Calculations on C6H3Cl3 [C2/c] with r²SCAN+D3(BJ) yield a volume of 14.5 Å^3/atom.
Calculations on Ni<sub>2</sub>Sc<sub>2</sub>Zn [Immm] with DFT (PBEsol) yield a volume of 15.3 Å^3/atom.
With PET-OMat-S (machine-learned potential), we obtain for NbNi<sub>3</sub> [R-3m] a volume of 12.4 Å^3/atom. Measurements on NbNi3 (Pmmn) find a volume of 12.32 Å³/atom (diffraction).
Calculations on Fe4Co2PdNi [P4mm] with DFT (PBEsol) yield a volume of 11.5 Å^3/atom.